{"compound": "ordered Ge1.5Si1.5C", "space_group": "#25", "system": "at 6 GPa", "method": "HSE12s", "remark": "doubtful", "theoretical direct band gap [eV]": 0.267}
{"compound": "CdCu2S4Si", "space_group": "#121", "method": "HSE06", "theoretical direct band gap [eV]": 2.244, "experiment": "CdCu2S4Si (Pmn21): optical gap 2.52 eV (at an unstated temperature, by diffuse reflectance spectroscopy)"}